Simulation summary

| Formula | Space group | System | Method | Remark | Result | lab value |
|---|---|---|---|---|---|---|
| antiperovskite Fe3SnC | - | - | r²SCAN + SOC | - | orbital moments (spins along [111], Fe) 0.057 μB | - |
| FeB-type LaSi | - | - | DFT (r2SCAN) | - | volume 25.9 Å³ per atom | volume = 25.16 Å³/atom (diffraction) |
| aluminum nitride (AlN) | - | - | DFT (r2SCAN) | - | hole polaron mass 1.9 m_e | - |
| lithium gold vanadium oxide (Li2AuVO2) | P-3m1 | - | DFT (r2SCAN) | - | field gradient Vzz (Au) 38.1 ×10²¹ V/m²; field gradient's asymmetry (Au) 0.01; quadrupole coupling size (Au) 503 MHz; highest NQR line (Au) 252 MHz | - |
| intermetallic Ir2In2Ga | Immm | 193Ir Mössbauer spectroscopy | DFT (r2SCAN) | - | quadrupole splitting (Ir) -3.46 mm/s; field gradient Vzz (Ir) -22.0 ×10²¹ V/m²; field gradient's asymmetry (Ir) 0.36 | - |
| titanium fluoride (TiF) | R-3m | - | hybrid DFT (HSE06) | - | sizes of the largest moments within atomic spheres (Ti) 0.61 μB | - |
| YAuSi | Immm | 197Au Mössbauer spectrum | DFT (r2SCAN) | - | quadrupole splitting (Au) 4.46 mm/s; field gradient Vzz (Au) 42.1 ×10²¹ V/m²; field gradient's asymmetry (Au) 0.00 | - |
| intermetallic BaSr2Zn2 | C2/c | - | DFT (r2SCAN) | - | states at the Fermi level per eV per atom of its element (Ba 5d) 0.81; states at the Fermi level per eV per atom of its element (Sr 4d) 0.67; states at the Fermi level per eV per atom of its element (Zn 3d) 0.004 | - |
| manganese nickel silicide (MnNi9Si2) | P4/mmm | - | r²SCAN + SOC | - | magnetic anisotropy constant -0.067 MJ/m³; magnetic anisotropy energy -0.027 meV per magnetic atom | - |
| BaMg2Sn2 | P4/nmm | holes | HSE06 + SOC | - | Seebeck coefficient at 300 K (doping 1e+18 per cm³) 3 μV/K; Seebeck coefficient at 300 K (doping 1e+19 per cm³) 3 μV/K; Seebeck coefficient at 300 K (doping 1e+20 per cm³) 4 μV/K | - |
| Ba2OSe | Pmn2_1 | native O interstitial (O_i), at the defect's most favorable μ limit | r²SCAN+rVV10 with HSE06 band edges | further charges may be stable | formation energy with Fermi level at valence band top (charge +2) 1.44 eV; formation energy with Fermi level at valence band top (charge 0) 1.01 eV; formation energy with Fermi level at valence band top (charge -1) 2.12 eV; formation energy with Fermi level at valence band top (charge -2) 3.60 eV | - |
| strontium iridium nitride (SrIrN) | P4_2/mmc | - | DFT (r2SCAN) | - | daylight through a 10 nm film 51 % | - |
| barium niobium oxide (BaNbO3) | P6_3/mmc | conduction electrons | r²SCAN + SOC | The undoped crystal's own electrons and holes change the coefficient by 10 μV/K or more up to 10¹⁹ per cm³ at 300 K, up to 10²⁰ at 600 K and up to 10²¹ at 900 K, and the second set's often at heavier doping and lower temperature too. Those values, of which some even have their sign reversed, hang on the gap, and on giving electrons and holes the same relaxation time. r2SCAN usually makes a gap too narrow. HSE06 gives these bands a gap of 0.84 eV | highest power factor over relaxation time (with a coefficient of at least 100 microvolt per K, 300 K) 8.5 ×10¹⁰ W/(m K² s) | - |
| VNi4Pt4 | I4/mmm | - | DFT (r2SCAN) | - | field gradient Vzz (Pt) 9.76 ×10²¹ V/m²; field gradient's asymmetry (Pt) 0.32 | - |
| intermetallic Ti2MnCo3 | Cmmm | - | r²SCAN + SOC | - | orbital moments (spins along c, Ti) -0.014 μB; orbital moments (spins along c, Mn) 0.014 μB; orbital moments (spins along a, Ti) -0.013 μB; orbital moments (spins along a, Mn) 0.013 μB | - |
| SrIrIn6 | P4/mmm | - | DFT (r2SCAN) | - | field gradient Vzz (Ir) -0.35 ×10²¹ V/m²; field gradient's asymmetry (Ir) 0.00 | - |
| intermetallic MnPd6Ag | P4/mmm | - | r²SCAN + SOC | - | magnetic anisotropy constant -0.14 MJ/m³; magnetic anisotropy energy -0.11 meV per magnetic atom | - |
| intermetallic HfCo2Ir | P4/mmm | - | DFT (r2SCAN) | - | field gradient Vzz (Ir) -24.7 ×10²¹ V/m²; field gradient's asymmetry (Ir) 0.00; quadrupole coupling size (Ir) 488 MHz; highest NQR line (Ir) 244 MHz | - |
| lead gold sulfide (PbAu2S4) | I4_1/a | - | DFT (r2SCAN) | - | field gradient Vzz (Au) 23.8 ×10²¹ V/m²; field gradient's asymmetry (Au) 0.27; quadrupole coupling size (Au) 315 MHz; highest NQR line (Au) 160 MHz | - |
| strontium platinum germanide (Sr2Pt2Ge) | C2/c | - | DFT (r2SCAN) | - | field gradient Vzz (Pt) 37.9 ×10²¹ V/m²; field gradient's asymmetry (Pt) 0.55 | - |
| Y2AuGa | Amm2 | - | DFT (r2SCAN) | - | field gradient Vzz (Au) 27.3 ×10²¹ V/m²; field gradient's asymmetry (Au) 0.26; quadrupole coupling size (Au) 361 MHz; highest NQR line (Au) 183 MHz | - |
| VO2(B) | C2/m | - | DFT (r2SCAN) | - | spin wave stiffness 402 meV Å²; exchange stiffness 4.7 pJ/m | - |
| Ti8Nb2Ir | C2/m | - | DFT (r2SCAN) | - | quadrupole coupling size (Ir) 85.7 MHz; highest NQR line (Ir) 45.7 MHz | - |
| Sr3BN3 | P4/mmm | S on N's site, site 1c at 0.5 0.5 0, in the growth that favours it most | r²SCAN with HSE06 band edges | further charges may be stable | formation energy with Fermi level at valence band top (charge +1) 0.05 eV | - |
| intermetallic NbCo6Al5 | Cmmm | - | r²SCAN + SOC | - | magnetic anisotropy constant 0.022 MJ/m³; magnetic anisotropy energy 0.0033 meV per magnetic atom | - |
| intermetallic Mg5RhAu2 | Pbam | 197Au Mössbauer spectroscopy | DFT (r2SCAN) | - | quadrupole splitting (Au) 1.97 mm/s; field gradient Vzz (Au) 18.6 ×10²¹ V/m²; field gradient's asymmetry (Au) 0.01 | - |
| SiO2 (001) (I-42d)/orthorhombic ScAlN2 (010) [wurtzite (10-10)] interface | - | - | r²SCAN+rVV10 | - | work of separation 1.75 J/m²; interface dipole 2.16 eV | - |
| Sm3Os | Pnma | - | DFT (r2SCAN) | 4f levels left out | energy above hull 0.0 meV/atom; formation energy with spin-orbit coupling -0.194 eV/atom | - |
| V2O3(SeO4)2 | C2/c | native vanadium interstitial | r²SCAN with HSE06 band edges | - | classical barrier to nonradiative capture (hole capture at charge +2) 0.09 eV | - |
| zinc indium sulfide (Zn2In2S5) | P6_3mc | holes | HSE06 + SOC | - | highest power factor over relaxation time (300 K) 7.6 ×10¹⁰ W/(m K² s); highest power factor over relaxation time (600 K) 16 ×10¹⁰ W/(m K² s); highest power factor over relaxation time (900 K) 20 ×10¹⁰ W/(m K² s) | - |
| potassium lithium cobalt hydride (K2LiCoH6) | P-3m1 | temp. 300 K | DFT (r2SCAN) | - | four phonon percent of heat carrying phonons scattering 16 | - |
| V12IrSn3 | Pmmm | - | DFT (r2SCAN) | - | field gradient Vzz (Ir) -1.17 ×10²¹ V/m²; field gradient's asymmetry (Ir) 0.54; quadrupole coupling size (Ir) 23.0 MHz; highest NQR line (Ir) 12.0 MHz | - |